First-principles data

| Crystal | Space group | Method | Volume [Å³ per atom] | observed |
|---|---|---|---|---|
| BaSr3Zn3F14 | P31m | DFT (PBEsol) | 14 | - |
| Na3WO3F3 | R3 | r2SCAN meta-GGA | 13 | - |
| Mg2Hg2STe3 | Cm | r2SCAN meta-GGA | 32 | - |
| Zn5HgSe6 | P1 | rev-vdW-DF2 | 22 | - |
| Ru4RhNi3 | Imm2 | r2SCAN meta-GGA | 13 | - |
| LaScNi2Si2 | P-3m1 | DFT (PBEsol) | 17 | - |
| RhPd8 | I4/mmm | r2SCAN+SOC | 15 | - |
| BaIrAs2 | Cmcm | r2SCAN meta-GGA | 23 | - |
| Co12Cu3Pd | P-6m2 | EAM (force field) | 11 | - |
| Pt6In8Si | R-3 | r2SCAN+SOC | 19 | - |
| RbNbO3 | R3m | SevenNet-0+D3(BJ) (machine-learned potential) | 14 | RbNbO3 (P-1): volume 17.24 Å³/atom (diffraction) |
| Ti3TaRu2 | P4/mmm | r2SCAN meta-GGA | 15 | - |
| Cu2InGa5P4S4 | I-42m | PET-OMAD-S (machine-learned potential) | 20 | - |
| Ir3ZnGa2 | P4/mmm | DFT (PBEsol) | 14 | - |
| WCrFeAl | F-43m | r2SCAN meta-GGA | 13 | - |
| Hf2Zr4CoIn2 | Amm2 | BEEF-vdW | 21 | - |
| Al3GaSe6 | Cm | r2SCAN meta-GGA | 28 | - |
| Sn2PtSe4S2 | C2/m | HSE06+D3 | 24 | - |
| MoRh8 | I4/mmm | DFT (PBEsol) | 14 | - |
| MnFeIr4Ga8 | C2/m | HSE06 hybrid DFT | 15 | - |
| Li12Ta3BiO16 | R3m | HSE06 hybrid DFT | 10 | - |
| SnAu2SbBi2 | Cm | DFT (PBEsol) | 27 | - |
| Pt2Ni5Al7 | P2/m | DFT (PBEsol) | 12 | - |
| GaAlBP3 | Imm2 | PET-OMAD-S (machine-learned potential) | 17 | - |